Computed values

Calculations on NaCl-type baria with r2SCAN0 yield an effective isotropic shear modulus μ of 38.7 GPa, an E_iso of 100 GPa, an isotropic Poisson's ratio of 0.291, an elastic modulus C11 of 137 GPa, an elastic modulus C12 of 50.9 GPa and an elastic modulus C13 of 50.9 GPa. Measurements on BaO (Fm-3m) find a shear modulus of 35.55 GPa (rock salt, single crystal, 298 K, Hill average from single-crystal constants, ultrasonic pulse), a Poisson's ratio of 0.297 (isotropic average of measured elastic constants), a C11 of 125.7 GPa (single crystal, 293 K, ultrasonic) and a C12 of 48.1 GPa (single crystal, 293 K, ultrasonic).